Compound; Symmetry; System; Theory; Remark; Result; observed
La3TiO4Cl5; Pnma; biaxially strained by -1% in the (100) plane; PBEsol; -; volume 18.6 Å³/atom; -
Ge4Sn4S2Te5Se; P2/m; biaxially strained by -1.5% in the (001) plane; HSE06; -; calculated band gap 0.00 eV; -
Pd6Cu2B; Fm-3m; biaxially strained by +3% in the (001) plane; PBEsol; -; volume 13.7 Å³/atom; -
Mg2CoZn3; R-3m; [11-20]–[1-100] shear strain: +3.6%; AM05; -; density of states within about 0.2 eV of the Fermi level 0.519 states/eV per atom; -
L12 Pt3Ag; Pm-3m; -; PBEsol; -; mean Fermi velocity 4.331 10⁵ m/s; -
MnRh5Ni2; I4/mmm; -; r²SCAN; -; magnetic moment 0.67 μB/atom; -
LiH4PCO3; P21/c; uniaxial strain ∥ [010]: +2.4%, transverse dimensions constant; r2SCAN+D3(BJ); doubtful; hole mass (harmonic mean over directions) 3.979 m_e; -
TiTaCo4Pt2; Pmm2; -; BEEF-vdW; -; formation energy -0.40 eV/atom; -
BaCo3Cu2; P6/mmm; -; HSE06; -; bulk modulus 65 GPa; -
8H-SiC; P63mc; -2.4% biaxial strain in the (11-20) plane, other dimensions held; DD-PBE0; -; calculated band gap 2.45 eV; unstrained SiC (8H, P63mc): band gap 2.86 eV (indirect, exciton gap)
Cu2HgAl2S5; Cm; -; PBEsol; -; formation energy -0.69 eV/atom; -
Pb4Hg4S7Se; P3m1; -; HSE06; -; calculated band gap 0.64 eV; -
LiTiRhGe; F-43m; -; LDA; -; "elastic constant C44 121.0 GPa; Poisson's ratio (Hill average) 0.294; longitudinal speed of sound in a polycrystal 6.141 km/s; transverse speed of sound in a polycrystal 3.319 km/s; elastic Debye temperature 467.8 K"; -
C4H2N4S4; C2/c; at 4.5 GPa; rVV10; -; volume 12.0 Å³/atom; C4H2N4S4 (C2/c) at ambient pressure: volume 15.05 Å³/atom (291 K, diffraction)
Sr3GeO; Pnma; -; r²SCAN; -; "lattice constant a 7.166 Å; lattice constant b 10.12 Å; lattice constant c 7.141 Å; density 4.507 g/cm³; mean distance to the nearest neighbour 2.691 Å; shortest distance from O to its first shell of neighbours 2.567 Å"; a = 7.15, b = 10.1, c = 7.13 Å (X-ray diffraction, on the paper's own axes)
barium fluoride; P4/nmm; -; HISS; -; volume 18.1 Å³/atom; BaF2 (Fm-3m): volume 19.86 Å³/atom (diffraction)
alpha-oxygen (O); -; -; rev-vdW-DF2; doubtful: a reported test of magnetic order or of stability may not show what is said of it; magnetic moment 1.00 μB/atom; -
Cd5S4Se; I4/m; +1% uniaxial strain along [001]; PBEsol; -; "reflectance at 589 nm 32.40 %; refractive index at 589 nm 3.631; extinction coefficient at 589 nm 0.200; refractive index at 193 nm 1.449; extinction coefficient at 193 nm 2.027"; -
Mn2CuGaN; P4/mmm; -; PET-OMat-S (machine-learned potential); not the ground state; "elastic constant C44 50.96 GPa; Poisson's ratio (Hill average) 0.306; longitudinal speed of sound in a polycrystal 5.581 km/s; transverse speed of sound in a polycrystal 2.948 km/s; elastic Debye temperature 436.4 K"; -
WNi7; Fm-3m; -; SevenNet-0 (machine-learned potential); -; volume 11.6 Å³/atom; -
SrMgTi2N4; P4mm; -; PBEsol; doubtful; "mean electronic relative permittivity 9.649; long-wavelength refractive index (mean over directions) 3.106"; -
Ir2PtNi; I-4m2; -; vdW-DF2; doubtful: the average over energy may be far from the value at the Fermi level itself, and can even change the other way; density of states within about 0.2 eV of the Fermi level 1.192 states/eV per atom; -
MnCoC2; Pm; -; PET-OMat-S (machine-learned potential); -; lowest optical phonon at the zone centre (negative if imaginary) 168.4 cm⁻¹; -
Ir7Ge; Fm-3m; -; vdW-DF-C09; doubtful: it includes the strain energy of another functional's geometry; formation energy 0.00 eV/atom; -
β-silicon nitride; -; uniaxial strain ∥ [0001]: -2.4%; HSE06@PBE; -; calculated band gap 5.93 eV; unstrained Si3N4 (amorphous): band gap 5.0 eV (stoichiometric)
ZnAl2B6; P6/mmm; P6/mmm ordered phase, 42% dissimilar pairs; PBEsol; -; "density of states within about 0.4 eV of the Fermi level 0.115 states/eV per atom; energy relative to the P6/mmm order with 50% unlike pairs -1.673 meV/atom"; -
C26H12Se8; P-1; -; r2SCAN+D3(BJ); -; bulk modulus 12 GPa; -
Tl2MgCl2I2; I4/mmm; at 1.5 GPa; DD-r2SCANH; -; calculated smallest direct gap 4.513 eV; -
CoPd2; Immm; spins parallel; LDA; -; magnetic moment 0.88 μB/atom; -
HP1-silicon disulfide; -; uniaxial strain ∥ [001]: -3.6%; vdW-DF-C09; -; volume 21.8 Å³/atom; unstrained SiS2 (I-42d): volume 21.34 Å³/atom (diffraction)
SmCoSi; P4/nmm; at 9 GPa; LDA; -; magnetic moment 1.93 μB/atom; -
WAl5; R32; -; TM; -; volume 15.0 Å³/atom; -